Calculated properties

We ran GFN1-xTB (tight binding) on gamma-CuI (initial space group Pc) and found that its atomic volume is 29.7 Å³ per atom. Measurements on it find a volume of 27.74 Å³/atom (diffraction).

We ran LDA on ZrTiGeSi3 (C2, monoclinic) ((001)-plane biaxial strain: -2%) and found that its atomic volume is 14.6 Å³ per atom.

We ran PBEsol on Ba2AsNbO6 (P4/mmm, tetragonal) and found that its ΔHf is -2.56 eV per atom.

We ran PBE+D3(BJ) on WS2 (P63/mmc) (+1.5% uniaxial strain along [1-100]) and found that its lowest optical phonon frequency at Γ (imaginary shown as negative) is 29.20 cm-1.